Simulation summary

According to r2SCAN+rVV10, Bi1 Gd1 I6 (#163) has a formation energy of -1.05 eV/atom. At the r2SCAN+rVV10 level, As4 Cs2 Ga2 Ti1 (#132) shows a formation energy of -0.70 eV/atom. At the r²SCAN level, europium(III) oxychloride (EuOCl) (#166) shows a formation energy of -2.87 eV/atom. In the lab, EuOCl (P4/nmm) shows a formation enthalpy of -903.4 kJ/mol (solution calorimetry in 1.000 N HCl). At the r²SCAN level, Ca5 Ni1 Zn2 (#69) shows a formation energy of -0.14 eV/atom. At the r2SCAN+rVV10 level, O3 Pb1 Sb1 Tl1 (#2) shows a formation energy of -1.23 eV/atom. At the r²SCAN level, Ca6Bi2O9 (P2) shows a formation energy of -2.60 eV/atom. According to r²SCAN, shandite-type Co3In2S2 has a formation energy of -0.33 eV/atom. At the GGA-PBE level, tetragonal TlSe (I4/mcm) shows a formation energy of -0.27 eV/atom. In the lab, TlSe (I4/mcm) shows a formation enthalpy of -61.3 kJ/mol (298 K). At the r2SCAN+rVV10 level, Al1 Nd1 O6 Te1 (#163) shows a formation energy of -2.62 eV/atom. According to GGA-PBE, lithium hydride (LiH) (#220) has a formation energy of -0.31 eV/atom. As measured, LiH (rock-salt, Fm-3m) has a formation enthalpy of -21.6 kcal/mol, or -0.468 eV/atom. According to r2SCAN+rVV10, Au1 Na2 Sb1 (#63) has a formation energy of -0.51 eV/atom. At the GGA-PBE level, tripotassium sodium disulfate (K3Na(SO4)2) (#164) shows a formation energy of -1.85 eV/atom. At the r²SCAN level, F6 Pd1 Ti1 (#225) shows a formation energy of -2.81 eV/atom. According to r2SCAN+rVV10, Cs2HgTe4 (I-42d) has a formation energy of -0.66 eV/atom. At the r²SCAN level, C1 Lu2 (#166) shows a formation energy of -0.48 eV/atom. At the HSE level, Cu1 Li1 Mn1 Se2 (#82) shows a formation energy of -0.90 eV/atom. At the GGA-PBE level, cesium hexafluoroniobate (CsNbF6) (#186) shows a formation energy of -3.16 eV/atom. At the r2SCAN+rVV10 level, Eu1 Na1 O4 P1 (#156) shows a formation energy of -2.85 eV/atom. At the r²SCAN level, Au1 Fe1 I4 (#82) shows a formation energy of -0.23 eV/atom. At the r²SCAN level, Ca1 Hg2 Zn2 (#139) shows a formation energy of -0.27 eV/atom. According to r2SCAN+rVV10, Al1 K1 Ni2 O6 (#12) has a formation energy of -1.79 eV/atom. At the r2SCAN+U level, vanadium tetrafluoride (VF4) (#46) shows a formation energy of -2.96 eV/atom. Experimentally, VF4 (hexagonal) has a formation enthalpy of -1403.3 kJ/mol (298 K). At the r²SCAN level, Mg1 P2 Sn1 (#122) shows a formation energy of -0.41 eV/atom. At the HSE level, lithium iodide (LiI) (#186) shows a formation energy of -1.37 eV/atom. In the lab, LiI (Fm-3m) shows a formation enthalpy of -270.41 kJ/mol (298.15 K). At the r²SCAN level, Cu1 Mg3 Ni1 Sb3 (#156) shows a formation energy of -0.38 eV/atom. According to r²SCAN, cubic Laves phase Au2Pb has a formation energy of -0.06 eV/atom. Measurements on it find a formation enthalpy of -9.3 kJ/mol, or -0.03213 eV/atom (298 K, drop solution calorimetry in liquid lead). According to r2SCAN+U, F11 Fe2 Rb7 (#139) has a formation energy of -2.84 eV/atom. At the r2SCAN+rVV10 level, Ta13Re3PdSe2 (I4mm) (no spin) shows a formation energy of -0.34 eV/atom. According to r2SCAN+rVV10, Ag2 K1 Se4 Ta1 (#40) has a formation energy of -0.73 eV/atom. According to r²SCAN, Mn1 Ru1 Sb1 Ti1 (#216) has a formation energy of -0.33 eV/atom. According to r²SCAN, Ra3AsAt2I (Pmmm) has a formation energy of -1.66 eV/atom. At the r²SCAN level, Au2 K2 S4 Sn1 (#70) shows a formation energy of -0.78 eV/atom.